Formula, Space group, Theory, Volume [Å³/atom], lab value
fluorite-type palladium dihydride, -, r²SCAN, 7, -
BeIBr, Cmmm, rev-vdW-DF2, 31, -
Bi3Sr2Sb3, P4mm, r²SCAN+rVV10, 30, -
RbHgBr3, R-3c, r²SCAN+rVV10, 33, -
Sr2NbN3, Cmc21, GGA-PBE, 19, -
WNbCsO6, Ima2, r²SCAN, 16, -
LiH3Se2, C2/m, r²SCAN+rVV10, 19, -
AlGaAu, F-43m, r²SCAN, 18, -
In4Ge3Se5I2, P3m1, r²SCAN+rVV10, 29, -
B2S3 (boron sulfide), P6_3/m, r²SCAN+rVV10, 21, B2S3 (P21/c): volume 20.04 Å³/atom (diffraction)
Zr2CHF, P3m1, r²SCAN+rVV10, 12, -
Tl2K2SiTe4, C2/c, r²SCAN, 40, -